Task: estimate the DFT-r2SCAN result for monoclinic AlHfTa5O16 (P2, No. 3).
Answer: formation energy -3.15 eV/atom

Task: estimate the DFT-r2SCAN result for trigonal Ti6Hg2O3 (P-3m1, No. 164) (remark: the magnetic order is undecided).
Answer: maximum local moment m_max 0.19 μB, Js 0.00 T, absolute spin polarisation at the Fermi level 0.00 % and energy of the lowest non-ferromagnetic order relative to the ferromagnetic state 0.0 meV per magnetic atom

Q: What does DFT-r2SCAN give for a (112)-oriented surface of orthorhombic UCo2AsN (Cmcm, No. 63)?
A: The non-dissociative NH3 adsorption energy with the r2SCAN functional is -0.95 eV.

Q: What does DFT-r2SCAN give for rhombohedral K2Ti5N7 (R-3m, No. 166)?
A: The shear modulus μ is 109 GPa and the elastic modulus (E) is 271 GPa.

Q: What does r2SCAN+D4 give for tetragonal Bi3O2S2I (P4mm, No. 99)?
A: The formation energy is -0.87 eV/atom.

Task: estimate the DFT-HSE06 result for triclinic BaMg3Ga2Ge2O10Cl2 (P-1, No. 2).
Answer: magnetic moment 0.00 μ_B/atom

Task: estimate the DFT-HSE06 result for monoclinic NaBiNiWO6 (P21, No. 4).
Answer: magnetic moment 0.00 μ_B/atom

In experiments on LiAlO2 (P41212), the volume is 10.52 Å³/atom (diffraction).
Task: estimate the r2SCAN+U result for tetragonal lithium aluminate (I-42d, No. 122).
Answer: mean atomic volume 10.1 Å³/atom

Q: What does DFT-r2SCAN give for orthorhombic HgSc2HfS6 (Imma, No. 74)?
A: The mean atomic volume is 23.0 Å³/atom.

Q: What does DFT-r2SCAN give for orthorhombic Ta3VNi2 (Fmm2, No. 42)?
A: The shear modulus μ is 84 GPa and the elastic modulus (E) is 223 GPa.

Task: estimate the DFT-HSE06 result for triclinic Li3La5Bi3FeV4O24 (P1, No. 1).
Answer: calculated band gap Eg 2.49 eV

Task: estimate the r2SCAN+rVV10 result for tetragonal tin(IV) fluoride (I4/mmm, No. 139).
Answer: magnetic moment 0.00 μ_B/atom